Computed values

| crystal | space group | system | theory | remark | result | experiment |
|---|---|---|---|---|---|---|
| rutile HfO2 | - | (001) surface, slab thickness = 6.4 Å | PBE | - | VBM depth below vacuum 6.5 eV | - |
| MgAgAs-type ScAuSn | - | - | HSE06 | - | theoretical energy gap 0.3 eV | - |
| Re2C | P63/mmc | neutral H interstitial, 24-atom cell, C-rich | PBEsol | doubtful: it includes the strain energy of another functional's geometry | energy of formation 0.4 eV | - |
| orthorhombic SnSe | Pnma | 2D slab, 3-layer-thick film | rev-vdW-DF2 | - | theoretical energy gap 0.7 eV | SnSe (alpha phase monolayer, staggered black-phosphorus type, Pnma): band gap 2.12 eV (monolayer, film, 4.2 K, scanning tunneling spectroscopy) |
| montroydite (HgO) | Pnma | - | PBE+D3 | - | theoretical widest DOS gap near the Fermi level EF 1.268 eV; theoretical energy gap between occupied and unoccupied states 1.268 eV | band gap 2.2 eV (at an unstated temperature) |
| CsGeBr2Cl | Cm | (010) surface, slab thickness = 8.0 Å | BLYP | - | VBM depth below vacuum 5.8 eV | - |
| TaS2 | R-3m | 2D slab, 4-layer-thick film | rVV10 | - | work function 5.2 eV | TaS2 (P63/mmc): work function 5.6 eV |
| Pb2SSe | R-3m | (11-20) surface, slab thickness = 8.6 Å | PBE | - | surface energy γ 0.2 J m-2 | - |
| SnPtS4 | P-3m1 | +2% biaxial strain in the (0001) plane | PBE+D3(BJ) | - | lattice constant a 3.687 Å; unit cell dimension c 10.34 Å | - |
| Zr2TiSe6 | C2/m | La substituting for Zr, 1 in 6 | r²SCAN+D3(BJ) | - | substitutional energy 0.4 eV | - |
| Al3As2Sb | P3m1 | neutral Al monovacancy (next to 3 As and 1 Sb), 54-atom supercell | r²SCAN | - | average outward displacement of the defect's nearest neighbors -0.182 Å; maximum host-atom displacement 0.523 Å | - |
| BaCaNb2O6 | P4/mmm | - | PBE | - | N(E) within ~0.4 eV of EF 0.247 states/eV per atom | - |
| W3Mo2 | C2/m | (100) surface, 19.2 Å film | PET-OMAD-S (machine-learned potential) | - | surface energy γ 3.6 J m-2 | - |
| HfTiSi2 | - | (010)-oriented slab, approximately 10 Å thick, indexed in the unit cell of the ordered structure | RPBE | - | work function 3.5 eV | - |
| rock-salt BaTe | Fm-3m | (110) surface, slab thickness = 7.4 Å | PBEsol | - | surface energy γ 0.6 J m-2 | - |
| TaNb2Al9 | Immm | (001) surface, 5.7 Å film | MACE-MPA-0 (machine-learned potential) | - | surface energy γ 2.0 J m-2 | - |
| LiI | Fm-3m | (110) surface, 17.0 Å film | r²SCAN+D3(BJ) | doubtful: it includes the strain energy of another functional's geometry | surface energy γ 0.3 J m-2 | - |
| Cs2GeCl6 | Fm-3m | - | r²SCAN | doubtful: it includes the strain energy of another functional's geometry | E_f -1.6 eV atom⁻¹ | formation enthalpy -1451 kJ/mol (single crystal, 298 K) |
| In2AlN3 | Cmc21 | (100) surface, 5.1 Å film | PBE | - | theoretical energy gap 0.3 eV | - |
| corundum-type In2O3 | - | (0001) surface, slab thickness = 9.7 Å | PBEsol | - | VBM depth below vacuum 6.6 eV | In2O3 (Ia-3): ionisation energy 8.15 eV |
| Sc2O3 | C2/m | F at the O position (4-fold site), 1 out of 18 | r²SCAN | doubtful | net μ_spin per cell 0.281 μ_B; largest on-site spin moment 0.030 μ_B | - |
| LuSH | P4/nmm | neutral S monovacancy, vs. pure elements, 24 atoms/cell | PET-OMat-S+D3(BJ) (machine-learned potential) | - | energy of formation 4.5 eV | - |
| Cu2Al3 | - | (010)-oriented slab, approximately 9 Å thick, {331} in cubic notation, with magnesium replacing the outermost aluminum | RPBE | - | work function 3.6 eV | - |
| YScIn2N4 | Pmm2 | - | PBEsol | doubtful | mh* (harmonic average over directions) 0.674 mₑ | - |